r2SCANh gives NaLi3TiO4 (P-43m) a cell volume per atom of 13.3 A^3/atom.
r2SCAN+rVV10 gives ordered Hg<sub>0.5</sub>Cd<sub>0.5</sub>Se (No. 122) (treated as non-magnetic) a cell volume per atom of 29.5 A^3/atom.
r2SCAN predicts that KLiMnTe<sub>2</sub> (No. 119) has a cell volume per atom of 29.8 A^3/atom.
PBE gives TbCoSi2 (Cmcm) a cell volume per atom of 16.4 A^3/atom. As measured, TbCoSi2 (Cmcm) has a volume of 16.33 Å³/atom (diffraction).
r2SCAN+rVV10 gives LiPbBrF2 (P4mm) a cell volume per atom of 19.1 A^3/atom.
PBE predicts that La2Cu2I (P63/mmc) has a cell volume per atom of 28.0 A^3/atom.
r2SCAN+rVV10 predicts that AgInSnS<sub>4</sub> (No. 82) has a cell volume per atom of 25.3 A^3/atom.
r2SCAN predicts that Ti<sub>2</sub>VRh<sub>3</sub>As<sub>3</sub> (No. 44) has a cell volume per atom of 16.6 A^3/atom.
r2SCAN predicts that Sc3Zr2Sn3 (P63/mcm) has a cell volume per atom of 23.3 A^3/atom.
PBE predicts that CoSiP (No. 31) has a cell volume per atom of 13.1 A^3/atom.
HSE06 gives SrGaO(BO<sub>3</sub>) (No. 146) a cell volume per atom of 11.9 A^3/atom. When SrGaO(BO3) (Pccn) is measured, the volume is 14.18 Å³/atom (diffraction).
PBE predicts that MnPtBi (No. 216) has a cell volume per atom of 22.0 A^3/atom.
r2SCAN+U predicts that FeSbO<sub>2</sub>F<sub>4</sub> (No. 9) has a cell volume per atom of 17.6 A^3/atom.
PBE predicts that TaNi<sub>2</sub> (No. 70) has a cell volume per atom of 13.3 A^3/atom. Experiment gives TaNi2 (I4/mmm) a volume of 13.11 Å³/atom (diffraction).
r2SCAN+rVV10 predicts that CuIn<sub>3</sub>SnP<sub>4</sub> (No. 160) has a cell volume per atom of 26.0 A^3/atom.
r2SCAN+rVV10 predicts that Rb2(OH)2·H2O (P1) has a cell volume per atom of 12.6 A^3/atom.